[vdW-DF-cx] CdTl2ZnF6 in P4/mmm, under an applied pressure of 3 GPa: volume = 15.1 Å³/atom
[HISS] strontium iron niobate in C2/m, +2.4% strain along [010], no Poisson relaxation (remark: not the ground state): largest spin moment on one atom = 4.252 μB, energy relative to the unstrained cell = 6.808 meV/atom, uniaxial stress, positive in tension = 7.225 GPa
[HSE06 hybrid DFT] CoNb2 in I4/mcm: density of states within about 0.2 eV of the Fermi level = 0.571 states/eV per atom
[DFT-LDA] V2CuSi2 in P4/mbm: reflectance at 589 nm = 45.91 %, refractive index at 589 nm = 2.815, extinction coefficient at 589 nm = 2.502, refractive index at 193 nm = 2.304, extinction coefficient at 193 nm = 2.581
[mTASK] SnZrS2Se2 in P-3m1: mean electron effective mass = 0.64 m_e
[HSE06 hybrid DFT] Fr2PdH4 in I4/mmm: calculated band gap = 3.37 eV
[MACE-MPA-0+D3(BJ) (machine-learned potential)] chalcopyrite silver thiogallate in I-42d: volume = 21.3 Å³/atom; vs experiment: volume = 21.15 Å³/atom (diffraction)
[MVS] LiSc2Mg2 in I4/mmm, +1% (100) biaxial strain (remark: doubtful: the average over energy may be far from the value at the Fermi level itself, and can even change the other way): density of states within about 0.2 eV of the Fermi level = 0.729 states/eV per atom
[r2SCAN meta-GGA] cesium hexafluoroiridate(IV) in Fm-3m: density of states within about 0.2 eV of the Fermi level = 0.912 states/eV per atom, spin polarisation near the Fermi level = -100 %, largest spin moment on one atom = 0.717 μB
[DFT-LDA] SnU in R-3m, uniaxial strain ε = +0.8% along [0001]: volume = 22.2 Å³/atom
[r2SCAN+D3(BJ)] sulphur trioxide in P-421c, under an applied pressure of 2 GPa: mean electron effective mass = 0.74 m_e
[MS1] ordered Ba0.5Sr0.5Ni3 in R-3m: density of states within about 0.2 eV of the Fermi level = 0.820 states/eV per atom
[HSE06+D3(BJ)] PtHfS4 in P1, under an applied pressure of 6 GPa: calculated band gap = 1.15 eV
[PET-OMat-S (machine-learned potential)] VRb3SeTe3 in R3m: elastic constant C44 = 8.32 GPa, Poisson's ratio (Hill average) = 0.243, longitudinal speed of sound in a polycrystal = 2.395 km/s, transverse speed of sound in a polycrystal = 1.396 km/s, elastic Debye temperature = 132.1 K
[r2SCAN meta-GGA] Pb2IrBiO6 in R-3: volume = 14.5 Å³/atom
[HLE17] AlLaSe3 in Pm-3m: density of states within about 0.2 eV of the Fermi level = 0.223 states/eV per atom
[MACE-MPA-0 (machine-learned potential)] TaBa2O4 in I4/mmm: elastic constant C44 = 39.62 GPa, Poisson's ratio (Hill average) = 0.247, longitudinal speed of sound in a polycrystal = 4.211 km/s, transverse speed of sound in a polycrystal = 2.440 km/s, elastic Debye temperature = 314.2 K
[DFT (PBEsol)] Cu2Rb2Cs2PAs in Pm: mean electron effective mass = 0.39 m_e
[PET-MAD-S 1.6+D3(BJ) (machine-learned potential)] CdLaCsTe3 in Cmcm: formation energy = -1.39 eV/atom
[DFT-LDA] GaYBr6 in Fm-3m (remark: doubtful): hole mass (harmonic mean over directions) = 1.211 m_e
[DFT (PBEsol)] Ga7P2N4Sb in R3m: volume = 15.7 Å³/atom
[r2SCAN+rVV10] Ti3Br2Cl4 in P3m1: calculated smallest direct gap = 0.722 eV
[MACE-MPA-0 (machine-learned potential)] Co2SiGe in Cm, -0.8% uniaxial strain along [001]: energy relative to the unstrained cell = 0.633 meV/atom, uniaxial stress, positive in tension = -2.035 GPa
[PET-OMat-S (machine-learned potential)] Ni3Pd2Mn2 in C2/m (remark: without LO-TO splitting): highest zone-center phonon frequency = 265 cm-1